LaH2F (P6/mmm), neutral F vacancy, 32-atom cell by RPBE => total magnetization of the cell 1 μ_B, max. atomic spin moment ms 0.356 μ_B
LiMnAs (P4/nmm) by PBEsol (remark: not the ground state) => near-Fermi-level density of states (DOS, window half-width ≈ 0.4 eV) 0.621 states/eV per atom, spin polarisation of the electronic states near the Fermi level -26.37 %, max. atomic spin moment ms 1.677 μ_B [measured: LiMnAs (tetragonal, antiferromagnetic, P4/nmm): ordered moment 3.72 μB (for Mn, 1.6 K, neutron powder diffraction)]